DFT results

9R-BaRuO3 in R-3m was studied in r2SCAN+D3, where its enthalpy of formation equals -2.07 eV atom⁻¹.

YAB (Al3B4O12Y) in R32, No. 155 was studied in r2SCAN+D4, where its shear modulus of a randomly oriented polycrystal equals 92.6 GPa, its Young's modulus of a randomly oriented polycrystal equals 242 GPa, its Poisson's ratio (polycrystalline average) equals 0.306, its stiffness matrix element C11 equals 424 GPa, its stiffness matrix element C12 equals 215 GPa and its stiffness matrix element C13 equals 100 GPa. Experiment gives Al3B4O12Y (R32) a C11 of 404.7 GPa (295 K, ultrasonic pulse-echo), a C12 of 211.4 GPa (295 K, ultrasonic pulse-echo) and a C13 of 97.5 GPa (295 K, ultrasonic pulse-echo).

spinel Cr2MgO4 was studied in PBE, where its a equals 8.387 Å. In the lab, it shows a = 8.333 Å (picrochromite, spinel, 299 K, X-ray diffraction).

tiemannite (HgSe) was studied in r2SCAN, where its a equals 6.183 Å. In the lab, it shows a = 6.084 Å (zincblende, 298 K).

LiO8V3 in P2_1/m, No. 11 was studied in r2SCAN0, where its volume per atom equals 11.0 A^3/atom. Experiment gives it a volume of 11.48 Å³/atom (diffraction).

Se3Zr in P2_1/m, No. 11 was studied in r2SCAN+D3, where its enthalpy of formation equals -1.25 eV atom⁻¹.

La4Cu6MnS10 in P-1 was studied in r2SCAN+D4, where its volume per atom equals 19.1 A^3/atom. Experimentally, La4Cu6MnS10 (P-1) has a volume of 19.36 Å³/atom (diffraction).

vacancy-ordered double perovskite Br6Rb2Sn in Fm-3m, No. 225 was studied in PBE0, where its a equals 10.870 Å. As measured, Br6Rb2Sn (Fm-3m) has a = 10.6 Å (J1_1 (K2PtCl6 type), diffraction).

Within HSEsol, chalcopyrite AgInS2 in I-42d, No. 122 is found to have an a of 5.830 Å and a unit cell dimension c of 11.228 Å. Experimentally, it has a = 5.828, c = 11.19 Å (chalcopyrite, L.T., 298 K).

Bi4Ge3O12 in I-43d, No. 220 was studied in PBE+D3, where its calculated band gap equals 3.58 eV. Experiment gives it a band gap of 4.1 eV (eulytite, 298 K, approximate value).

Within r2SCANh, rock-salt RbCl in Fm-3m is found to have an enthalpy of formation of -2.24 eV atom⁻¹. Experimentally, RbCl (Fm-3m) has a formation enthalpy of -433 kJ/mol (298 K).

CuIn3K2Se6 in C2/c, No. 15 (cell and ions relaxed in r2SCAN+rVV10) was studied in PBE0, where its calculated band gap equals 2.50 eV.